Computed values

trigonal KGaPH (P3m1, No. 156) by r²SCAN+D4 => average volume per atom 20 Å3/atom
tetragonal ordered Hf0.75Zr0.25GeSb (I4mm, No. 107), at p = 2 GPa by HSE06 => average volume per atom 20 Å3/atom
rhombohedral Mg2BiS (R-3m, No. 166) by PBEsol => average volume per atom 22 Å3/atom
tetragonal TaRu5Al4 (P4/mmm, No. 123) by HSEsol => average volume per atom 13 Å3/atom
rhombohedral ordered ScSe0.5Te0.5 (R-3m, No. 166) by LDA => average volume per atom 21 Å3/atom
cubic GaN by r2SCAN => average volume per atom 11 Å3/atom [experiment: GaN (P63mc): volume = 11.52 Å³/atom (diffraction)]
anti-CdI2-type Ti2O (P-3m1) by optB88-vdW => average volume per atom 12 Å3/atom
monoclinic HgTlInSnI4 (Cm, No. 8) by OFR2 => average volume per atom 37 Å3/atom